At the GGA-PBEsol level, vanadium molybdenum silicide (V₅MoSi₂) (P4̄m2) shows a lattice constant a of 4.682 angstrom, a c of 4.727 angstrom, a density of 6.519 g/cc and an average nearest-neighbor distance of 2.408 angstrom. At the r2SCAN meta-GGA level, the Rh-Sn compound RhSn₂ (I4/mcm) shows a lattice constant a of 6.436 angstrom, a c of 5.728 angstrom, a density of 9.526 g/cc, an average nearest-neighbor distance of 2.804 angstrom, a shortest Sn–X distance (X in the first shell) of 2.804 angstrom and a longest center-to-vertex distance in the Sn coordination polyhedron of 3.546 angstrom. Measurements on it find a = 6.412, c = 5.655 Å (high-temperature form, CuAl2 type (C16), X-ray diffraction). Measurements on RhSn2 (CoGe2 type) find a density of 9.39 g/cm³ (low-temperature form). At the r2SCAN meta-GGA level, cubic perovskite KOsO₃ shows a lattice constant a of 3.882 angstrom, a density of 7.870 g/cc and an average nearest-neighbor distance of 2.102 angstrom. As measured, it has a = 3.896 Å (300 K, synchrotron single-crystal X-ray diffraction). At the r2SCAN meta-GGA level, Sc4GeSe3 (P2/c) shows a lattice constant a of 6.739 angstrom, a b-axis length of 7.772 angstrom, a c of 6.712 angstrom, a density of 4.903 g/cc, an average nearest-neighbor distance of 2.685 angstrom and an interaxial angle β in the conventional cell of 109.5 degrees. According to GGA-PBEsol, the Fe-Pd-Ni compound FePd₆Ni₂ (Fmmm) (-1.2% biaxial strain in the (001) plane) has a lattice constant a of 3.775 angstrom, a b-axis length of 10.88 angstrom, a c of 11.61 angstrom, a density of 11.30 g/cc, an average nearest-neighbor distance of 2.552 angstrom and a shortest Pd–X distance (X in the first shell) of 2.550 angstrom. At the HSE06+D3 level, C₆Cl₂N₂S₄ (P2₁/c) (+2.4% biaxial strain in the (001) plane) shows a lattice constant a of 4.080 angstrom, a b-axis length of 8.323 angstrom, a c of 15.34 angstrom, a density of 1.915 g/cc, an average nearest-neighbor distance of 1.480 angstrom and a shortest Cl–X distance (X in the first shell) of 1.703 angstrom. In experiments on C6Cl2N2S4 (P21/c), a = 3.85, b = 7.958, c = 15.528 Å (293 K, X-ray diffraction, on the paper's own axes). According to GGA-PBEsol, the Fe-Co-Pt-Ni compound Fe₆CoPt₂Ni (P4mm) has a lattice constant a of 2.711 angstrom, a c of 16.34 angstrom, a density of 11.65 g/cc and an average nearest-neighbor distance of 2.495 angstrom. According to rev-vdW-DF2, I-Cu2WS4 (I-42m) has a lattice constant a of 5.417 angstrom, a c of 10.09 angstrom, a density of 4.923 g/cc and an average nearest-neighbor distance of 2.267 angstrom. As measured, it has a = 5.444, c = 10.069 Å (powder XRD). At the r2SCAN meta-GGA level, Ag5SbO4Se (P4/nmm) shows a lattice constant a of 7.241 angstrom, a c of 7.262 angstrom, a density of 7.013 g/cc and an average nearest-neighbor distance of 2.170 angstrom. According to GGA-PBEsol, the Ta-W-Fe compound Ta₃WFe₂ (P4/mmm) has a lattice constant a of 3.118 angstrom, a c of 9.192 angstrom, a density of 15.57 g/cc and an average nearest-neighbor distance of 2.671 angstrom. At the r2SCAN meta-GGA level, InGa3Se4Te2 (Cm) shows a lattice constant a of 13.27 angstrom, a b-axis length of 4.056 angstrom, a c of 11.87 angstrom, a density of 5.123 g/cc, an average nearest-neighbor distance of 2.452 angstrom and an interaxial angle β in the conventional cell of 114.7 degrees. According to r2SCAN meta-GGA, lead telluride (PbTe₃) (P4/nmm) has a lattice constant a of 4.513 angstrom, a c of 13.15 angstrom, a density of 7.314 g/cc and an average nearest-neighbor distance of 3.168 angstrom. At the r2SCAN meta-GGA level, Cu₃AsTe₄ (Pmn2₁) (-0.75% biaxial strain in the (001) plane) shows a lattice constant a of 8.357 angstrom, a b-axis length of 7.176 angstrom, a c of 6.984 angstrom, a density of 6.152 g/cc, an average nearest-neighbor distance of 2.545 angstrom and a shortest Te–X distance (X in the first shell) of 2.521 angstrom. According to GGA-PBEsol, the Sr-Au-Sn-Pb compound Sr₃Au₂Sn₃Pb (P1) (Cm order with 33% unlike pairs) has a lattice constant a of 4.874 angstrom, a b-axis length of 6.281 angstrom, a c of 9.376 angstrom, a density of 7.954 g/cc and an average nearest-neighbor distance of 2.934 angstrom. At the r2SCAN meta-GGA level, the Nb-Ta-V-Al compound Nb₂TaV₂Al (C2/m) shows a lattice constant a of 8.853 angstrom, a b-axis length of 4.945 angstrom, a c of 5.392 angstrom, a density of 8.483 g/cc, an average nearest-neighbor distance of 2.663 angstrom and an interaxial angle β in the conventional cell of 124.7 degrees. At the GGA-PBEsol level, cesium uranium gold telluride (CsUAuTe₃) (Cmcm) shows a lattice constant a of 4.319 angstrom, a b-axis length of 16.91 angstrom, a c of 11.14 angstrom, a density of 7.761 g/cc, an average nearest-neighbor distance of 2.953 angstrom and a shortest Au–X distance (X in the first shell) of 2.722 angstrom.